Calculated properties

Formula, Space group, Case, measured, Functional, Remark, Result
C14 CaMg₂, -, -, volume 28.62 Å³/atom (diffraction), MEAM (force field), -, atomic volume 27 A^3/atom
Mg₃ZnGe₂O₈, No. 164, -, -, MACE-MPA-0+D3(BJ) (machine-learned potential), -, compression modulus 117 GPa
GaSe, -, "neutral vacant selenium site (Va_Se) in a sheet, supercell of 36 atoms, under selenium-rich conditions", -, GGA-PBEsol, -, E_form 2.7 eV
In₂ScAlO₆, No. 8, -, -, GGA-PBE, -, formation energy per atom -2.3 eV atom⁻¹
VRu₂IrO₈, No. 6, -, -, LDA, -, net magnetic moment μ 0.0 μB/atom
ordered In₀.₅Al₀.₅P, No. 115, "neutral antisite indium on the aluminum sublattice (In_Al), pure-element reservoirs, 32-atom supercell", -, RPBE, doubtful: it includes the strain energy of another functional's geometry, E_form 1.1 eV
bct C, I4/mmm, "neutral C vacancy, 32-atom cell", -, LDA, "doubtful: the moment doesn't fit the electron count, so bands are partly filled on this k-mesh", total spin moment per cell 0.550 μ_B; maximum local spin moment 0.069 μ_B
MgCdIn₄O₈, No. 216, -, -, GGA-PBE, -, theoretical largest E_g near the Fermi energy 1.457 eV; theoretical E_gap (HOMO-LUMO) 1.457 eV
Sn₂CGe(101̄0) surface, No. 186, thickness t = 16.9 Å, -, GGA-PBE, doubtful: it includes the strain energy of another functional's geometry, surface formation energy 0.3 J m-2
Ta₂CS(112̄0) surface, No. 166, thickness t = 8.1 Å, -, r²SCAN, -, electronic DOS in a window of about ±0.2 eV centered on the Fermi energy 0.489 states/eV per atom
α-GeTe(112̄0) surface, -, thickness t = 6.3 Å, "GeTe (R3m): electron affinity 4.2 eV (2e+20 carriers per cm³, from Al-Al2O3-GeTe junction, tunnelling)", LDA, -, electron affinity χ 4.6 eV
zinc-blende GaAs, -, "arsenic-site tin (Sn_As), 1/16 substitution", -, GGA-PBE, -, substitution energy E_sub 1.4 eV
B1 NaCl(110) surface, -, thickness t = 9.9 Å, "NaCl (rock salt, Fm-3m): electron affinity 0.5 eV (single crystal, from lowering of Na work function at Na colloids in NaCl, photoconductivity versus photoemission threshold)", PBE+D3, -, electron affinity χ 1.9 eV
Pb₂SnSeTe₂, No. 8, -, -, HSE, -, theoretical bandgap 0.8 eV
IrPdSi2, Pmn21, "(100) surface, 3.5 Å film", -, r²SCAN, doubtful: it includes the strain energy of another functional's geometry, surface formation energy 1.5 J m-2
LaYAl₂O₆, No. 155, "lanthanum-site barium (Ba_La), 1/4 substitution", -, AM05, "doubtful: a missing or small moment may come from starting with too little spin, or none", total spin moment per cell 0.000 μ_B; maximum local spin moment 0.000 μ_B
ordered W₀.₅Mo₀.₅Te₂, -, "tellurium-site bromine (Br_Te) (next to 2 Mo and 1 W) in a sheet, 6.25% Br-doped", -, GGA-PBEsol, -, theoretical largest E_g near the Fermi energy 0.913 eV; theoretical E_gap (HOMO-LUMO) 0.000 eV
ordered GaP₀.₅As₀.₅, No. 26, -, -, GGA-PBE, -, atomic volume 22 A^3/atom
Mg₃SSe₂(112̄0) surface, No. 156, thickness t = 4.1 Å, -, MACE-MPA-0+D3(BJ) (machine-learned potential), -, surface formation energy 0.6 J m-2
CdH₂(111) surface, No. 225, thickness t = 11.7 Å, -, r2SCAN+D3(BJ)-ATM, "doubtful: the cells may differ in a second way, such as a distortion that only some of them made, so their differences needn't come from the stated change", work function Φ 3.8 eV
WMoN(100) surface, No. 119, thickness t = 6.3 Å, -, SevenNet-l3i5 (machine-learned potential), -, surface formation energy 1.9 J m-2
InGa2As3, P3m1, "neutral Ga vacancy (site 1 of 4), 36-atom cell", -, PBE+D3, "doubtful: the moment doesn't fit the electron count, so bands are partly filled on this k-mesh", total spin moment per cell 1.973 μ_B; maximum local spin moment 0.384 μ_B
Mg3Cd3S3Te2Se, P31m, -, -, GGA-PBE, -, atomic volume 28 A^3/atom
c-BN(110) surface, -, thickness t = 3.8 Å, -, PW91, -, ionization potential 6.3 eV